| crystal | symmetry | case | experiment | theory | remark | result |
|---|---|---|---|---|---|---|
| hcp Lu | - | - | bulk modulus = 47.4 GPa (298 K) | PET-OMAD-S (machine-learned potential) | - | bulk modulus 48 GPa |
| GaN | - | - | volume = 11.52 Å³/atom (diffraction) | CHGNet 0.3.0+D3(BJ) (machine-learned potential) | - | volume 11.5 Å³ per atom |
| L12 Ga3Sc | - | biaxial ε∥ = -0.75%, (111) plane | unstrained Ga3Sc (Pm-3m): volume = 17.17 Å³/atom (diffraction) | DFT-PBE | - | volume 17.4 Å³ per atom |
| T2-MgAl2C2 | P-3m1 | -1% uniaxial strain along [11-20] | - | DFT-PBE | - | calculated band gap 1.70 eV |
| ordered LaAs0.25P0.75 | Pm-3m | - | - | PET-OMAD-S (machine-learned potential) | - | bulk modulus 61 GPa |
| CuNb | I41/amd | - | - | PET-MAD-S 1.6 (machine-learned potential) | - | formation energy 0.25 eV per atom |
| GaP | - | (001) plane strained biaxially by +2.4%, remaining dimensions unchanged | GaP (F-43m): electron mass = 0.25 m_e (n-type, cyclotron mass, B along [100], pulsed-field cyclotron resonance) | DFT-PBEsol | doubtful | mean electron effective mass 0.09 electron masses |
| B1 HNa | - | - | - | DFT-PBEsol | - | mean electron effective mass 0.46 electron masses |